orthorhombic TiCrB₃ (Cmcm) / r2SCAN / mass density: 5.14 g cm⁻³ / energy relative to the most stable decomposition products: 48 meV/atom / cohesive energy per atom: 6.14 eV per atom / density of states at the Fermi energy: 0.46 per eV per atom
tetragonal Sr₄Cd₄SbAs₃F₄ (P4mm) / r2SCAN+rVV10 / heat of formation: -2.0 eV per atom
hexagonal InN(11-20)/tetragonal Ba₂SnO₄(001) / r2SCAN+rVV10 with HSE06 band edges / Ev(film) - Ev(substrate): 2.00 eV / Ec(film) - Ec(substrate): -1.74 eV
D03 LaMg₃(100)/cubic ScF₃(100) interface / r2SCAN+rVV10 with HSE06 band edges (remark: this method failed a lab check: a barrier's change between two metals on one substrate) / n-type Schottky barrier height: 1.03 eV / p-type Schottky barrier height: 7.76 eV
hexagonal Pd₂Si(10-10)/chalcopyrite CuBS₂(110) junction / r2SCAN+rVV10 / shortest film–substrate distance: 2.15 Å / interface dipole potential step ΔV: -0.0767 eV
cubic Zr₂OsZn (Fm-3m) / r2SCAN / shear modulus of elasticity: 53 GPa / Young modulus: 143 GPa
monoclinic Ca₂PbTiO₆ (P2₁/c), partner: Ag(001) / r2SCAN+rVV10 / work of adhesion to Ag(001) (r2SCAN+rVV10): 1.80 J/m^2
trigonal SnSe₂(0001)/orthorhombic InS(010) junction / r2SCAN+rVV10 / interfacial work of separation: 0.233 J/m^2 / shortest film–substrate distance: 3.42 Å / interface dipole potential step ΔV: -0.0315 eV
Fddd SrN6(001) on C2/m Ga2O3(100) / r2SCAN+rVV10 / interfacial work of separation: 0.478 J/m^2 / shortest film–substrate distance: 2.37 Å / interface dipole potential step ΔV: 0.662 eV
fcc Al(100)/cubic KBr(100) junction / r2SCAN+rVV10 (remark: this method failed a lab check: work of separation) / interfacial work of separation: 0.227 J/m^2
tetragonal LaRuSi (P4/nmm) / r2SCAN / cell volume per atom: 22 Å³ per atom [experimental value: volume 20.92 Å³/atom (diffraction)]
cubic GaAs(110)/hexagonal MoS₂(0001) / r2SCAN+rVV10 with HSE06 band edges / Ev(film) - Ev(substrate): 0.470 eV / Ec(film) - Ec(substrate): 0.330 eV
C15 YPt₂(111)/cubic Li₃Sb(111) interface / r2SCAN+rVV10 with HSE06 band edges (remark: this method failed a lab check: a barrier's change between two metals on one substrate) / n-type Schottky barrier height: 0.967 eV / p-type Schottky barrier height: 0.0612 eV
Pm-3m FeCo(110) on R-3m B(11-20), fit 2 / r2SCAN+rVV10 / shortest film–substrate distance: 2.01 Å / interface dipole potential step ΔV: 0.785 eV
GaN covered by a-Al₀.₅Ga₀.₅O₀.₉₁N₀.₃₉ / r2SCAN with hybrid band edges (remark: a learned potential made the glass; this method failed a lab check: barrier for electrons) / Ec(insulator) - Ec(semiconductor): 1.02 eV
PtSTe on PtS2 / r2SCAN+rVV10 with HSE06 band edges / Ec(top layer) - Ec(bottom layer): 0.260 eV
TaMoC2 (P4/mmm) / r2SCAN / magnetic moment: 0.0 μB/atom
Fm-3m Au(111) on R-3m Al4C3(0001) / r2SCAN+rVV10 / shortest film–substrate distance: 2.51 Å / interface dipole potential step ΔV: 1.37 eV
P42/mnm MoO2(100) on I-42d CuAlS2(103) / r2SCAN+rVV10 with HSE06 band edges (remark: this method failed a lab check: a barrier's change between two metals on one substrate) / n-type Schottky barrier height: 2.38 eV / p-type Schottky barrier height: 0.756 eV
Sr(111) on N-ended Ta2N(−12−11) (ε-Fe2N structure) / r2SCAN+rVV10 / interfacial work of separation: 1.73 J/m^2 / Young contact angle θY: 0 ° / interfacial distance: 1.72 Å
InₓGa₁₋ₓAs (x = 0.875)/AlAs₁₋ₓSbₓ (x = 0.375) heterojunction grown on In₀.₃₇₅Al₀.₆₂₅As(001) / HSE06 + SOC / Ec(second layer) - Ec(first layer): 0.974 eV / Ev(first layer) - Ev(second layer): 0.205 eV / computed band gap Eg of the first layer: 0.376 eV / computed band gap Eg of the second layer: 1.55 eV
hexagonal V₂ReC (P6₃/mmc), partner: Ru(0001) / r2SCAN+rVV10 / work of adhesion to Ru(0001) (r2SCAN+rVV10): 6.81 J/m^2
orthorhombic ThS₂(001)/stannite Ag₂ZnSnS₄(110) junction / r2SCAN+rVV10 / interfacial work of separation: 0.828 J/m^2 / shortest film–substrate distance: 2.36 Å / interface dipole potential step ΔV: -0.921 eV
Ag(111)/baddeleyite-structured ZrO₂(001) / r2SCAN+rVV10 / interfacial distance: 2.11 Å
trigonal SiO₂(01-11)/α-AlAsO₄(01-12) junction / r2SCAN+rVV10 / shortest film–substrate distance: 1.59 Å
Zr4Ta5Os2Al (Amm2), (010) surface / r2SCAN / work function Φ: 3.4 eV
hexagonal W₄Mn₃Fe₅ (P-6m2), partner: Zn(0001) / r2SCAN / r2SCAN work of adhesion to Zn(0001): 3.39 J/m^2
fcc Al(111)/tetragonal SrCu₂O₂(100) junction / r2SCAN+rVV10 (remark: this method failed a lab check: work of separation) / interfacial work of separation: 1.76 J/m^2
orthorhombic Ca₂Si(001)/orthorhombic Ba₂ZnSb₂(010) / r2SCAN+rVV10 with HSE06 band edges / Ev(film) - Ev(substrate): 0.334 eV / Ec(film) - Ec(substrate): 0.395 eV
Rh(001) on AlF3(01−12) (rhombohedral trifluoride structure) / r2SCAN+rVV10 / interfacial distance: 1.96 Å
(1 0 2) orthorhombic Co₃Ni surface (Pmma) / r2SCAN / surface energy σ: 2.5 J/m^2
InₓAl₁₋ₓP (x = 0.4375)/ZnₓCd₁₋ₓS (x = 0.4375) heterojunction grown on Ge(110) / HSE06 + SOC (remark: this method failed a lab check: barrier for electrons) / Ec(second layer) - Ec(first layer): -0.479 eV